Simulation summary

With r2SCAN meta-GGA, we obtain for Sr₂Cu₃O₄Cl₂ (I4/mmm, no. 139) an average volume per atom of 17.2 Å³ per atom. When it is measured, the volume is 17.07 Å³/atom (diffraction).

Calculations on FrAuO2 (Cmcm) with r2SCAN meta-GGA yield an average volume per atom of 26.0 Å³ per atom.

With r2SCAN+rVV10, we obtain for Li₂MgI₄ (I4̄2m, no. 121) an average volume per atom of 35.5 Å³ per atom.

Calculations on CdPbBi₂ (P6̄m2, no. 187) with DFT (PBEsol) yield an average volume per atom of 31.9 Å³ per atom.

Calculations on antiperovskite Mn₃ZnN (Pm3̄m, no. 221) with r2SCAN meta-GGA yield an average volume per atom of 12.3 Å³ per atom. When it is measured, the volume is 11.88 Å³/atom (diffraction).

With r2SCAN meta-GGA, we obtain for CsRb₃NaAu₅ (P4mm, no. 99) an average volume per atom of 32.4 Å³ per atom.

With r2SCAN meta-GGA, we obtain for CsVO3 (Pbcm) an average volume per atom of 19.4 Å³ per atom. In experiments on it, the volume is 19.11 Å³/atom (diffraction).

Calculations on Li₂AgB₂ (R3̄m, no. 166) with r2SCAN meta-GGA yield an average volume per atom of 11.8 Å³ per atom.